Task: estimate the PBEsol result for rhombohedral Bi<sub>4</sub>Se<sub>3</sub> (#166).
Answer: volume 29.6 Å³/atom
In experiments on it, the volume is 30.08 Å³/atom (diffraction).

Q: What does optB86b-vdW give for trigonal Sn<sub>2</sub>Bi<sub>2</sub>Te<sub>5</sub> (#164)?
A: The volume is 33.9 Å³/atom.

Task: estimate the r2SCAN+rVV10 result for orthorhombic ordered BaGe<sub>2.5</sub>Si<sub>0.5</sub> (#38).
Answer: volume 25.1 Å³/atom

Task: estimate the r2SCAN+rVV10 result for Ti2TcCu (Fm-3m).
Answer: volume 14.4 Å³/atom

Q: What does r²SCAN give for tetragonal CdHf<sub>2</sub> (#139)?
A: The volume is 21.6 Å³/atom.

Q: What does r²SCAN give for orthorhombic PtMg<sub>2</sub>O<sub>4</sub> (#74)?
A: The volume is 11.1 Å³/atom.

Q: What does r2SCAN+rVV10 give for trigonal SnPbRbH (#156)?
A: The volume is 30.4 Å³/atom.

Task: estimate the r²SCAN result for MgCd2As2 (P-3m1).
Answer: volume 22.3 Å³/atom

Q: What does r²SCAN give for hexagonal ordered Hf<sub>0.5</sub>Zr<sub>0.5</sub> (#187)?
A: The volume is 22.9 Å³/atom.

Q: What does r²SCAN give for cubic RhBaFrH<sub>6</sub> (#216)?
A: The volume is 16.9 Å³/atom.

Q: What does r²SCAN give for tetragonal Ta<sub>2</sub>Sm<sub>3</sub>N<sub>6</sub> (#139)?
A: The volume is 14.3 Å³/atom.

Task: estimate the r²SCAN result for BaCuSbSe3 (Ama2).
Answer: volume 26.4 Å³/atom

Task: estimate the r2SCAN+rVV10 result for orthorhombic GaYC (#63).
Answer: volume 15.9 Å³/atom

Q: What does PBEsol give for tetragonal ThCaB<sub>4</sub>C<sub>4</sub> (#83)?
A: The volume is 10.7 Å³/atom.

Task: estimate the r²SCAN result for ThRuP (I41md).
Answer: volume 19.8 Å³/atom

Q: What does PBEsol give for Au2Zn2Sn (I4/mmm)?
A: The volume is 18.2 Å³/atom.